| crystal | space group | functional | volume [A^3/atom] | measured |
|---|---|---|---|---|
| Cs₂CuNbSe₄ | Fddd | vdW-DF3-opt2 | 33 | volume = 33.39 Å³/atom (293 K, diffraction) |
| CsSc(SeO3)2 | Pnma | PBE+D3 | 17 | volume = 17.12 Å³/atom (298 K, diffraction) |